Calculated properties

Sc5C3N [P63mc] by HSEsol -> theoretical energy band gap 0.41 eV
Sr2HfSnO6 [P4/mmm] by PBEsol -> theoretical energy band gap 2.75 eV
Cd2HgS3 [I-4m2], +2% biaxial strain in the (001) plane by LAK -> theoretical energy band gap 0.96 eV
SrFeO2 [P4/mmm], spins alternating (110) planes by WC -> theoretical energy band gap 0.00 eV
Hf2TiSnS8 (hafnium titanium tin sulfide), isolated sheet, +3.2% in-plane biaxial strain by HSE06 -> theoretical energy band gap 1.59 eV
ordered Sn0.25Ge0.25Si0.5O2 [Imm2], at 15 gigapascals by TPSS -> theoretical energy band gap 3.32 eV
AgSnF6 [P-1] by PBEsol -> theoretical energy band gap 0.00 eV
wurtzite copper iodide [P63mc], uniaxial [0001] strain of +2% by MS2 -> theoretical energy band gap 1.40 eV; vs experiment: unstrained CuI (sphalerite, F-43m): band gap = 2.95 eV (298 K, direct)
Ti2AlN3 [P63mc] by LAK -> theoretical energy band gap 0.00 eV
VW2NbS8 (vanadium tungsten niobium sulfide) [Pmm2] by vdW-DF-C09 -> theoretical energy band gap 0.00 eV
2H-SiC [P63mc], -0.75% biaxial strain in the (0001) plane by LDA -> theoretical energy band gap 2.04 eV; vs experiment: unstrained SiC (2H, P63mc): band gap = 3.3 eV (298 K, indirect, approximate)
VNbCN [P3m1], biaxially strained by +1.5% in the (0001) plane by r2SCAN -> theoretical energy band gap 0.00 eV
Pb2SnTiO6 (lead tin titanium oxide) [Pmm2] by r2SCAN -> theoretical energy band gap 2.37 eV
Mo3SnS8 (molybdenum tin sulfide) [P-6m2], biaxially strained by +0.5% in the (0001) plane by r²SCAN+D3(BJ) -> theoretical energy band gap 0.18 eV
InGa3Se4 [P3m1] by LDA -> theoretical energy band gap 0.50 eV
Zn4HfGeSi2N8 [P1] by vdW-DF-cx -> theoretical energy band gap 2.58 eV
Cu4OS [P-43m], uniaxial [111] strain of -2% by HSE06 -> theoretical energy band gap 2.39 eV
ZrS2 [P42/nmc] by GW (G0W0@PBEsol) -> theoretical energy band gap 1.51 eV; vs experiment: ZrS2 (P-3m1): band gap = 1.82 eV
KSnO3 (potassium tin oxide) [P4mm], +1.8% shear deformation between [100] and [001] by r2SCAN -> theoretical energy band gap 0.00 eV
zinc metasilicate [Cm], biaxially strained by +2% in the (001) plane by HSE06@PBE -> theoretical energy band gap 2.90 eV
ordered Sn0.875Si0.125 [P3m1], biaxially strained by +0.75% in the (0001) plane by PBE0 (remark: doubtful) -> theoretical energy band gap 0.22 eV
scandium orthophosphate [I-4], biaxially strained by +0.8% in the (001) plane by HSEsol -> theoretical energy band gap 6.78 eV; vs experiment: unstrained ScPO4 (I41/amd): optical gap = 7.5 eV (powder, exciton peak in VUV luminescence excitation spectrum)
NbTi3C4 (niobium titanium carbide) [R-3m], biaxially strained by +1% in the (0001) plane by PBE -> theoretical energy band gap 0.00 eV
Al4P3N [P-43m] by GW (G0W0@PBEsol) -> theoretical energy band gap 1.35 eV